Within GGA-PBEsol, Mg2ScNbO6 (P4/mmm) is found to have a calculated band gap of 1.07 eV. K2SeBr6 (Fm-3m, no. 225) was studied in HSE06@PBE, where its calculated band gap equals 2.23 eV. zinc-blende AlP (at the lattice parameters of GaP) was studied in PBE+SOC, where its calculated band gap equals 1.61 eV. Experimentally, unstrained AlP (zincblende, F-43m) has a band gap of 2.45 eV (298 K, indirect). Within GLLB-SC, a two-dimensional (2D) nanosheet of GeSb2Te4 (uniaxially strained by +2% along a shortest lattice vector, transverse dimensions unchanged) is found to have a calculated band gap of 1.21 eV. Within r²SCAN, palmierite-type Sr3V2O8 (+2.4% [0001] uniaxial strain) is found to have a calculated band gap of 4.08 eV. Measurements on unstrained Sr3V2O8 (R-3m) find a band gap of 3.45 eV (powder, 295 K, UV-visible diffuse reflectance). Within revPBE, Hg2ZnTe3 (C2, no. 5) (biaxial ε∥ = +1%, (100) plane) is found to have a calculated band gap of 0.40 eV. Within HSE06@PBE, KCaI3 (P4/mbm, no. 127) is found to have a calculated band gap of 4.52 eV. TaMoIrCo5 (Amm2, no. 38) (biaxial ε∥ = +3%, (001) plane) was studied in GGA-PBE, where its calculated band gap equals 0.00 eV.